{"formula": "Sr17Cu18AgP18", "sg": "C2", "xc": "HSE", "theoretical band gap [eV]": 0.00}
{"formula": "Hf4Bi3Te", "sg": "P4mm", "xc": "r2SCAN+rVV10", "theoretical band gap [eV]": 0.00}
{"formula": "PrTa3O9", "sg": "P21/m", "xc": "DD-r2SCANH", "remark": "4f levels left out", "theoretical band gap [eV]": 5.47}
{"formula": "Ga7Ta8ReF48", "sg": "P1", "xc": "HSE", "theoretical band gap [eV]": 2.47}
{"formula": "Cd2ZnTe2Se", "sg": "Cmc21", "xc": "G0W0 with spin-orbit coupling", "theoretical band gap [eV]": 1.90}
{"formula": "Sr5Ge2N6", "sg": "C2/c", "xc": "HSE", "theoretical band gap [eV]": 2.51}
{"formula": "Ba4Ag3In", "sg": "Pmm2", "xc": "r²SCAN", "theoretical band gap [eV]": 0.00}
{"formula": "perovskite NdLuO3", "xc": "HSE", "remark": "4f levels left out", "theoretical band gap [eV]": 6.24}
{"formula": "trirutile-type magnesium ditantalate", "xc": "an optimally tuned hybrid with spin-orbit coupling", "theoretical band gap [eV]": 5.07, "experimental value": "optical gap 4.28 eV (at an unstated temperature, from the absorption edge in transmission, on a single crystal)"}
{"formula": "Ge2Te3", "sg": "C2/m", "xc": "r2SCAN+rVV10", "theoretical band gap [eV]": 0.75}
{"formula": "HgZn15O16", "sg": "Cm", "xc": "B3LYP", "theoretical band gap [eV]": 2.38}
{"formula": "Pb3Tb14Se24", "sg": "C2", "xc": "HSE", "remark": "4f levels left out", "theoretical band gap [eV]": 2.48}
{"formula": "AgZnGaS3", "sg": "C2221", "xc": "DD-r2SCANH with spin-orbit coupling", "theoretical band gap [eV]": 2.85}
{"formula": "CsPt2Se3", "sg": "R-3m", "xc": "DD-r2SCANH with spin-orbit coupling", "theoretical band gap [eV]": 1.65}
{"formula": "Al54PN53", "sg": "R3", "xc": "HSE", "theoretical band gap [eV]": 4.84}
{"formula": "L-LiTa3O8", "xc": "HSE", "theoretical band gap [eV]": 5.25}
{"formula": "LaIn3S6", "sg": "P21/m", "xc": "DD-r2SCANH with spin-orbit coupling", "theoretical band gap [eV]": 2.30}
{"formula": "Li2TeCl6", "sg": "P321", "xc": "HSE06 with spin-orbit coupling", "theoretical band gap [eV]": 3.34}
{"formula": "HfOsSi", "sg": "P-62m", "xc": "r²SCAN", "theoretical band gap [eV]": 0.00}
{"formula": "MgSc2O4", "sg": "Fd-3m", "xc": "r2SCAN+U+rVV10", "theoretical band gap [eV]": 4.45}
{"formula": "Ti2CdN", "sg": "P63/mmc", "case": "no spin", "xc": "r²SCAN", "theoretical band gap [eV]": 0.00}
{"formula": "Sr3SbP", "sg": "P21/c", "xc": "HSE", "theoretical band gap [eV]": 1.29}
{"formula": "Bi2(SeO3)2(SeO4)", "sg": "C2/c", "xc": "HSE", "theoretical band gap [eV]": 4.97}
{"formula": "Cu2ZnSiSe2S2", "sg": "C2", "xc": "an optimally tuned hybrid with spin-orbit coupling", "theoretical band gap [eV]": 2.67}